PBEsol run on PdCrP, film, in (10-10) orientation,, ≈11-Å-thick layer finished: calculated VBM–CBM gap = 0.00 eV
BEEF-vdW run on orthorhombic BiPdCa (Pnma), (100) facet, film 14.8 angstroms in thickness finished: calculated VBM–CBM gap = 0.00 eV
rev-vdW-DF2 run on rhombohedral SiBiTe3 (R-3), 2D form, layer count 3 finished: calculated VBM–CBM gap = 0.98 eV [measured: bulk SiBiTe3 (R-3): band gap = 0.25 eV (infrared absorption edge)]
HISS+SOC run on monoclinic Bi2O2Se (C2/c) finished: calculated VBM–CBM gap = 1.94 eV
LDA run on tetragonal AlCa2Sr (P4/mmm) finished: calculated VBM–CBM gap = 0.00 eV
HISS run on Zn2BeTe3, film, in (100) orientation,, t_film ≈ 8 Å, surface ∥ parent {110}_cubic, outermost Te → S finished: calculated VBM–CBM gap = 2.75 eV
HSE06 run on tetragonal ZnAg4Ca5 (P4/mmm), (101) facet, film 14.3 angstroms in thickness finished: calculated VBM–CBM gap = 0.00 eV
r2SCAN run on Zn2Pt3V, film, in (110) orientation,, thickness ≈ 8 Å, indexed as {110} in the underlying tetragonal cell, Ni substituted for the outermost Pt finished: calculated VBM–CBM gap = 0.00 eV